Calculated properties

compound & symmetry & case & experimental value & functional & remark & result \\
\hline
CsKPdH4 & I-4m2 & (100) face, 15.2 Å film & - & HSE06 hybrid DFT & - & theoretical smallest direct gap 3.760 eV \\
MgCd2Hg2Te5 & Imm2 & (010) surface, 6.9 Å film & - & HSE06 hybrid DFT & - & theoretical smallest direct gap 1.805 eV \\
HgZn2S3 & Imm2 & (100) face, 3.9 Å film & - & HSE06 hybrid DFT & - & theoretical smallest direct gap 3.164 eV \\
Ge2Si3 & C2/c & (001) face, 15.5 Å film, hydrogen-capped & - & BLYP & - & theoretical smallest direct gap 1.453 eV \\
Mg2SeTe & R3m & (11-20) face, 6.6 Å film & - & HSE06 hybrid DFT & - & theoretical smallest direct gap 3.250 eV \\
orthorhombic Sb2Se3 & Pnma & sheet, 2 layers & bulk Sb2Se3 (orthorhombic, Pnma): smallest direct gap = 1.17 eV (298 K) & HSE06@PBE & - & theoretical smallest direct gap 1.381 eV \\
CdPSe2S & C2/m & - & - & TM & - & theoretical smallest direct gap 2.062 eV \\
ThOI2 & R3m & sheet, 2 layers & - & r2SCAN+D3(BJ)-ATM & - & theoretical smallest direct gap 1.951 eV \\
vacancy-ordered double perovskite Cs2SnBr6 & Fm-3m & (111) surface, 18.7 Å film & - & r2SCAN+D3(BJ) & - & theoretical smallest direct gap 1.951 eV \\
SnHgS2 & P-3m1 & (11-20) surface, 7.3 Å film & - & TM & - & theoretical smallest direct gap 1.058 eV \\
Cd3Zn2S2Se3 & R3m & (11-20) surface, 6.1 Å film & - & HSE06 hybrid DFT & - & theoretical smallest direct gap 2.660 eV \\
SnTe & Pnma & - & SnTe (NaCl type, Fm-3m): band gap = 0.18 eV (at L) & HSE06 hybrid DFT & - & theoretical smallest direct gap 0.992 eV \\
Ba2AgAuAs2 & P-6m2 & (11-20) face, 4.5 Å film & - & v2-sregTM & - & theoretical smallest direct gap 0.758 eV \\
Cu2O3 & Fdd2 & (010) surface, 14.9 Å film & - & HISS & - & theoretical smallest direct gap 2.150 eV \\
Bi2Sb2STe5 & P2/m & - & - & r2SCAN+rVV10 & - & theoretical smallest direct gap 0.277 eV \\
PtSSe & Pm & sheet, 1 layer & - & HSE06+D3 & - & theoretical smallest direct gap 2.188 eV \\
RbNaS & P4/nmm & (100) face, 9.3 Å film & - & TASK & doubtful: the result may have an error that comes from the set-up or the analysis & theoretical smallest direct gap 3.259 eV \\
TlPS3 & Immm & - & - & OFR2 & - & theoretical smallest direct gap 1.875 eV \\
ZrGe2O6 & P-31m & (10-10) face, 12.7 Å film & - & HSE06 hybrid DFT & - & theoretical smallest direct gap 4.704 eV \\
SrGaN & P4/nmm & (100) surface, 3.8 Å film & - & DFT (PBEsol) & - & theoretical smallest direct gap 0.794 eV \\
MgHg3ZnTe5 & R3m & (11-20) face, 9.1 Å film & - & HSE06 hybrid DFT & - & theoretical smallest direct gap 1.721 eV \\
TeO2 & Fdd2 & - & TeO2 (alpha-TeO2 (paratellurite), P41212): smallest direct gap = 3.79 eV (powder, diffuse reflectance spectroscopy) & HSEsol+SOC & - & theoretical smallest direct gap 4.964 eV \\
ScTeI & Pmmn & sheet, 3 layers & - & HSE06+D3 & - & theoretical smallest direct gap 1.523 eV; mh* (harmonic average over directions) 0.261 m_0 \\
RbBrF6 & R-3m & - & - & HSE06 hybrid DFT & - & theoretical smallest direct gap 5.403 eV \\